{"formula": "AlGaInBAs₃N", "sg": "No. 1", "xc": "r2SCAN", "bulk modulus [GPa]": 95}
{"formula": "GaAlSTe₂", "sg": "No. 9", "xc": "optB88-vdW", "hole mass (harmonic mean over directions) [m_e]": 0.492}
{"formula": "wurtzite AlP", "sg": "P63mc", "xc": "AM05", "volume [Å³ per atom]": 21}
{"formula": "SrNiSi3", "sg": "Fmm2", "xc": "r2SCAN", "volume [Å³ per atom]": 17}
{"formula": "KCs₃H₄O₄", "sg": "No. 1", "xc": "r2SCAN", "static dielectric constant": 11}
{"formula": "AlCu", "sg": "No. 51", "xc": "r2SCAN", "density of states within about 0.4 eV of the Fermi level [states/eV per atom]": 0.197, "shear modulus (Hill average) [GPa]": 59.97, "Young's modulus (Hill average) [GPa]": 156.1, "highest zone-centre vibration of the computed cell [cm⁻¹]": 335.1, "Poisson's ratio (Hill average)": 0.302, "longitudinal speed of sound in a polycrystal [km/s]": 6.040, "expt.": "AlCu (C2/m): Young's modulus = 155 GPa"}
{"formula": "Co₅TiS₆", "sg": "No. 162", "xc": "HSE06", "remark": "doubtful: the cell and its end members may not have kept one structure", "energy of mixing from TiS and CoS in the P63/mmc structure [meV/atom]": 69.78}
{"formula": "Mo₃TiSe₂Te₆", "sg": "No. 156", "case": "uniaxial strain ∥ [1-100]: -2%", "xc": "optB88-vdW", "density of states within about 0.4 eV of the Fermi level [states/eV per atom]": 0.357}
{"formula": "kesterite-type CZTS", "case": "uniaxial strain ∥ [001]: -3%", "xc": "PET-OMat-S+D3(BJ) (machine-learned potential)", "energy relative to the unstrained cell [meV/atom]": 2.301, "uniaxial stress, positive in tension [GPa]": -1.201}
{"formula": "Al₂BaSi₂", "sg": "No. 164", "xc": "PBEsol", "lowest optical phonon at the zone centre (negative if imaginary) [cm⁻¹]": 86.67}
{"formula": "FeLaSi₃", "sg": "No. 107", "xc": "PBEsol", "lowest optical phonon at the zone centre (negative if imaginary) [cm⁻¹]": 150.7}
{"formula": "GePb₂Si₂C₄Sn", "sg": "No. 1", "case": "uniaxial strain ∥ [001]: +0.5%", "xc": "DD-PBE0", "calculated smallest direct gap [eV]": 0.939}
{"formula": "w-indium nitride", "case": "+1.8% shear, axes [1-100] and [11-20]", "xc": "vdW-DF2", "energy relative to the unstrained cell [meV/atom]": 0.922, "shear stress [GPa]": 0.912}
{"formula": "In₂TlCsI₄", "sg": "No. 10", "xc": "HSE06", "calculated smallest direct gap [eV]": 2.764}
{"formula": "HgCdZn₂S₃Se", "sg": "No. 6", "case": "(001)-plane biaxial strain: -1.2%", "xc": "RS-DDH", "calculated smallest direct gap [eV]": 1.633}
{"formula": "aluminum selenide", "sg": "No. 156", "xc": "r²SCAN+D3(BJ)", "calculated band gap [eV]": 1.8, "expt.": "Al2Se3 (α): band gap = 3.1 eV"}
{"formula": "ScGe₂SbSe₅", "sg": "No. 156", "xc": "r²SCAN+rVV10", "density [g/cm³]": 5.225, "mean distance to the nearest neighbour [Å]": 2.657, "lattice constant a [Å]": 3.865, "lattice constant c [Å]": 17.36, "mean distance from the Sb site to its 6 nearest neighbours [Å]": 2.891}
{"formula": "Zr₂Nb", "sg": "No. 191", "xc": "SevenNet-0 (machine-learned potential)", "formation energy [eV per atom]": 0.2}
{"formula": "CuGa3Sb2Te2", "sg": "P-4m2", "xc": "PBEsol", "lowest optical phonon at the zone centre (negative if imaginary) [cm⁻¹]": 45.58}
{"formula": "Ti₃Rh", "sg": "No. 221", "xc": "LDA", "calculated band gap [eV]": 0.0}
{"formula": "Cd₂CaO₃", "sg": "No. 164", "xc": "r2SCAN", "lowest optical phonon at the zone centre (negative if imaginary) [cm⁻¹]": 94.18, "mean lattice thermal conductivity at 300 K [W/(m K)]": 7.198, "lattice thermal conductivity across the c axis at 300 K [W/(m K)]": 7.817, "lattice thermal conductivity along the c axis at 300 K [W/(m K)]": 5.961, "mean lattice thermal conductivity at 300 K with a single isotope of each element [W/(m K)]": 7.301}
{"formula": "Ba2MnO3", "sg": "Immm", "case": "on the lattice of Sr2MnO3", "xc": "PBEsol", "density of states within about 0.2 eV of the Fermi level [states/eV per atom]": 0.141, "spin polarisation near the Fermi level [%]": -63.67, "largest spin moment on one atom [μB]": 2.559}
{"formula": "AlZn₂Au₃", "sg": "No. 65", "xc": "r²SCAN+D3(BJ)-ATM+SOC", "formation energy [eV per atom]": -0.3}
{"formula": "Sr2Zn3", "sg": "P-3m1", "xc": "PBEsol", "elastic constant C33 [GPa]": 43.56, "elastic constant C44 [GPa]": 6.86, "Drude plasma energy (mean over directions) [eV]": 4.449, "Drude plasma energy (in the basal plane) [eV]": 4.941, "resistivity times mean free path, ρλ (mean over directions) [10⁻¹⁶ Ω m²]": 15.23, "resistivity times mean free path, ρλ (in the basal plane) [10⁻¹⁶ Ω m²]": 12.78}